Formula; Space group; Case; Functional; Result; experiment
cubic PtKCsF6; No. 216; -; PBE; V/N 20.4 Å^3/atom; -
tetragonal Ni7Co2Fe2Cu; No. 115; +3.38% shear strain between [110] and [001]; PW91; theoretical energy band gap 0.00 eV; -
rhombohedral ordered Ga0.5Al1.5O3; No. 146; -; BLYP; V/N 9.3 Å^3/atom; -
cubic manganese; No. 229; -; PBEsol; bulk modulus B 308 GPa; Mn (I-43m): bulk modulus = 124 GPa (compressibility)
trigonal HgCd2Be2Se5; No. 156; -; PET-MAD-S 1.6 (machine-learned potential); C44 16.61 GPa; -
trigonal GaSrGeH; No. 156; -; r²SCAN; lowest optical phonon frequency at Γ (imaginary shown as negative) 115.2 1/cm; -
trigonal CoFeSi; No. 164; +2.4% biaxial strain in the (0001) plane, other dimensions held; PBE; "nearest-neighbor distance averaged over all atoms 2.415 Å; minimum first-shell distance around Si 2.405 Å; longest Si–neighbour distance in the first coordination sphere 2.924 Å"; -
face-centered cubic gold; -; -; optB86b-vdW; "C44 32.58 GPa; Poisson's ratio (Voigt–Reuss–Hill average) 0.434; polycrystalline longitudinal sound velocity 3.175 km/s; v_t (polycrystal) 1.080 km/s; Θ_D (elastic) 141.0 K"; C44 = 42 GPa (fcc, 298 K), Poisson's ratio = 0.44 (polycrystal, 295 K), longitudinal speed of sound = 3.24 km/s (polycrystal, 295 K), transverse speed of sound = 1.2 km/s (polycrystal, 295 K), Debye temperature = 170 K (fcc)